crystal; space group; system; functional; average volume per atom [Å³/atom]; experimental value
Ge2N2O; Cmc21, #36; -; r²SCAN; 14; volume = 13.68 Å³/atom (diffraction)
Fe3Al; I4/mmm; -3% biaxial strain in the (001) plane; PBEsol; 11; -
Cl6RaSi; R-3, #148; -; PBEsol; 24; -
C6H12; P21/c; at 2 GPa; r2SCAN+D3(BJ); 6; C6H12 (P21/c) at ambient pressure: volume = 8.02 Å³/atom (110 K, diffraction)
Ag2Cl6NaSc; R3, #146; at 1.5 GPa; r²SCAN; 23; -
Ba2O3Sr; Immm, #71; Imm2 order; LDA; 19; -
Al2Hf5N3; R-3m, #166; -0.5% uniaxial strain along [11-20]; PBEsol; 15; -
Al2CLa2Mn2; C2/m, #12; -; PBEsol; 19; -
B6CNa; Amm2, #38; +2% biaxial strain in the (001) plane; MACE-MPA-0 (machine-learned potential); 8; -
CoMoRu3Ti3; P4mm, #99; -; PBEsol; 14; -
high-temperature La2O6W; -; -2.25% biaxial strain in the (001) plane; r²SCAN; 15; unstrained La2O6W (Pmn21): volume = 15.04 Å³/atom (298 K, diffraction)
Al2C3Cr5; R-3m, #166; -; r²SCAN; 11; -